crystal	symmetry	case	theory	remark	result	measured
InGa3AlSb5	R3m	-	r²SCAN	without LO-TO splitting	ω_max(Γ) 322 cm⁻¹	-
tetragonal YRhAu2	I4/mmm	-	rev-vdW-DF2	-	computed bandgap energy 0.0 eV	-
tetragonal CaCo2Si2	I4/mmm	keeping the CaAg2Si2 lattice	rSCAN	-	net spin moment 0.3 Bohr magnetons per atom	-
triclinic Tl2SiSe3	P-1	(001)-plane biaxial strain: -0.8%	GGA-PBEsol	-	lowest Γ-point phonon frequency excluding acoustic modes (imaginary reported as negative) 24.59 cm⁻¹	-
Nb2ZrTiN4	P3m1	on the lattice of Hf2ZrTiN4	vdW-DF3-opt2	-	electronic density of states near the Fermi level (within about 0.2 eV) 0.350 states/eV per atom	-
monoclinic Sr2CdIn3	Cm	-	PET-OMat-S (machine-learned potential)	-	arithmetic mean of the Voigt and Reuss shear moduli 18.68 GPa; Hill-averaged Young's modulus 47.16 GPa; Poisson's ratio (Hill) 0.263; aggregate compressional wave velocity VP 3.175 km/s; transverse wave speed cT in a polycrystalline solid 1.801 km/s; elastic Debye temperature θD 191.1 K	-
orthorhombic Sr2HfS4	Pbam	ε_[010] = +1%, uniaxial	r²SCAN+D3(BJ)	-	mean electronic dielectric constant ε∞ 5.370; direction-averaged n(0) 2.317	-
Ca2N2H	C2/c	on the lattice of Ba2N2H	PET-OMat-S (machine-learned potential)	-	lowest Γ-point phonon frequency excluding acoustic modes (imaginary reported as negative) -80.99 cm⁻¹	-
trigonal Pb2SnSTe2	P3m1	-	CHGNet 0.3.0 (machine-learned potential)	without LO-TO splitting	ω_max(Γ) 145 cm⁻¹	-
tetragonal RhNiZn2	I4/mmm	-	SOGGA	-	electronic density of states near the Fermi level (within about 0.4 eV) 0.435 states/eV per atom	-
Ni2CuMg3	P-3m1	-	HSE	-	computed bandgap energy 0.0 eV	-
monoclinic Al4GeO8	C2/m	ε_[100] = -1%, uniaxial	GGA-PBEsol	-	E(ε) − E(0) 0.483 meV per atom; uniaxial normal stress (compression negative) -1.550 GPa	-
tetragonal RuPtNi2Ge2	P4mm	-	HSE	-	electronic density of states near the Fermi level (within about 0.2 eV) 0.384 states/eV per atom; electron spin polarization in an energy window around EF -77.33 %; highest spin magnetic moment among all atomic sites 1.076 μB	-
orthorhombic Ca3Mg3Ge2O2	Fmm2	-	HSE	-	E_f -1.3 eV per atom	-
monoclinic gallium sesquioxide	-	+3% (010) biaxial strain, out-of-plane dimension fixed	DD-r²SCANH	-	computed bandgap energy 4.9 eV	unstrained Ga2O3 (beta, monoclinic, C2/m): band gap = 4.85 eV
Ru2Ni2GeSi	P4mm	-	HSE	-	computed bandgap energy 0.0 eV	-
Pb2LaNbO6	I4/m	-	HLE16	doubtful	electron effective mass 4.87 mₑ	-
tetragonal Hf3ZrC4	P4/mmm	-	r²SCAN	-	mean atomic volume 13 Å³/atom	-
hexagonal Ta4Al3	P6/mmm	-	LDA	-	E_f -0.2 eV per atom	-
tetragonal Ta3Pd2	I4/mmm	+2% (001) biaxial strain, out-of-plane dimension fixed	GGA-PBEsol	-	lowest Γ-point phonon frequency excluding acoustic modes (imaginary reported as negative) 94.39 cm⁻¹	-
monoclinic VNbGe4	C2/m	-	PET-OMAD-S (machine-learned potential)	without LO-TO splitting	ω_max(Γ) 254 cm⁻¹	-
rhombohedral In4GaPSb4	R3m	-	HSE	-	electronic density of states near the Fermi level (within about 0.2 eV) 0.026 states/eV per atom	-
rhombohedral Li2NaInCl6	R3	(10-10)-plane biaxial strain: -1.6%	HSE	-	mean atomic volume 22 Å³/atom	-
Au2Cu2SnSb	I4mm	-	HSE	-	mean atomic volume 19 Å³/atom	-
monoclinic SrCa2In2As4	C2/m	-	r²SCAN	-	lowest Γ-point phonon frequency excluding acoustic modes (imaginary reported as negative) 61.57 cm⁻¹	-
tetragonal MoRh2Al3	P4/mmm	-	HSE	-	elastic stiffness coefficient c33 301.3 GPa; elastic stiffness coefficient c44 121.8 GPa; Poisson's ratio (Hill) 0.316	-
orthorhombic Ca2ThS4	Cmmm	ε_[001] = -1.5%, uniaxial	r²SCAN	-	lowest Γ-point phonon frequency excluding acoustic modes (imaginary reported as negative) 62.22 cm⁻¹; mean electronic dielectric constant ε∞ 4.516; direction-averaged n(0) 2.125	-
triclinic Cd2MgZn3S2Se4	P1	-	GGA-PBEsol	-	E_f -0.8 eV per atom	-
orthorhombic Sr4BiMoH4	Cmmm	-	MACE-MPA-0 (machine-learned potential)	-	arithmetic mean of the Voigt and Reuss shear moduli 16.58 GPa; Hill-averaged Young's modulus 41.15 GPa; maximum phonon frequency at Γ (simulation cell) 928.3 cm⁻¹; Poisson's ratio (Hill) 0.241; aggregate compressional wave velocity VP 3.208 km/s; transverse wave speed cT in a polycrystalline solid 1.874 km/s	-
rhombohedral SnAs2Se4	R-3m	-	r²SCAN+rVV10	-	hole effective mass (harmonic mean over directions) 0.231 mₑ	-
orthorhombic GeSi2	Imma	P = 2 GPa	Tersoff (force field)	-	mean atomic volume 20 Å³/atom	-
rhombohedral InAlSb2	R3m	ε_[11-20] = +1.6%, uniaxial	HSE	-	strain averaged over the two transverse directions -0.403 %	-